crystal & symmetry & system & method & remark & result & measured \\
\hline
In$_4$SbTe$_3$ & Pm$\bar{3}$m, #221 & - & r2SCAN+rVV10, from the optical spectrum & - & intraband plasma frequency 6.16 eV & - \\
Hf$_4$N & Pm$\bar{3}$m, #221 & - & the Boltzmann equation for a metal (on r2SCAN's electron-phonon coupling, with PBEsol's spin-orbit correction) & - & electron λ$_{mfp}$ (300 K, r2SCAN, any SOC correction applied) 3.7 nm; intrinsic (phonon-limited) resistivity ρ at 300 K 35.88 μΩ·cm; 300 K resistivity of 8-nm-wide square nanowires from r2SCAN, corrected for spin-orbit interaction where applicable 46.6 μΩ·cm; τ$_{Drude}$ (300 K, r2SCAN, SOC-corrected where applicable) 8.8 fs; resistivity anisotropy ρ$_{max}$/ρ$_{min}$ (r2SCAN, with any spin-orbit correction) 1.00; ρ$_{ph}$(300 K) along the best-conducting direction (r2SCAN, SOC-corrected where applicable) 35.88 μΩ·cm & - \\
LiCuIn2Se4 & I-4 & - & HSE06 hybrid DFT & - & calculated smallest direct gap 1.56 eV & LiCuIn2Se4 (alloy, I-42d): band gap = 1.5 eV \\
AgAl$_3$As$_2$Te$_2$ & P$\bar{4}$m2, #115 & - & evGW0 from r2SCAN & - & smallest direct gap from eigenvalue self-consistent GW0 2.07 eV & - \\
La$_4$InSb$_2$ & I$\bar{4}$2d, #122 & - & r2SCAN+rVV10 & - & formation energy per atom -1.07 eV per atom & - \\
cesium pentatitanate & C2/m, #12 & gap: own, wavelength: 589, thickness: 500 & r2SCAN with independent particles and r2SCANh's gap, where absorption reaches 1 per μm & - & photon energy at which the absorption coefficient reaches 1 μm⁻¹ 4.35 eV & - \\
Gd$_2$PtAl$_6$Si$_4$ & R$\bar{3}$m, #166 & - & r2SCAN meta-GGA & - & 1/α at 30.4 nm (TDDFT) 34.6 nm; 1/α at 58.4 nm (TDDFT) 50.9 nm; R(30.4 nm) from TDDFT 0.46 %; R(58.4 nm) from TDDFT 2.05 % & - \\
Ra$_2$PrInTe$_5$ & Cmc2$_1$, #36 & carriers: both & HSE06 hybrid DFT & without spin-orbit coupling & smallest principal electron effective mass (HSE06) 0.15 m_e; effective mass m* of electrons along the axis of largest mass from the HSE06 hybrid functional 0.86 m_e; density of states effective mass for electrons m$_{de}$ with the HSE06 hybrid functional 0.28 m_e; assured m*$_{DOS}$,e (HSE06) 0.28 m_e; HSE06 Fermi surface complexity factor for electrons 1.2; assured HSE06 conduction-band complexity factor 1.2 & - \\
Lu$_2$CBi & P6$_3$/mmc, #194 & - & r2SCAN meta-GGA & - & B$_0$ 92 GPa & - \\
MgRhBi & Cmcm, #63 & - & r2SCAN+rVV10 & - & formation energy per atom -0.29 eV per atom & - \\
Sc$_4$BS$_3$ & Cmmm, #65 & - & r2SCAN, for the best-conducting or the mean polarisation & above a zero of ε1 at 0.89 eV that is too damped to count & lowest plasmon energy ħω_p (highest-conductivity or averaged polarization) 18.91 eV & - \\
BaCu2Se2 & Pnma & - & HSE06+D3 & - & formation energy per atom -1.15 eV per atom & - \\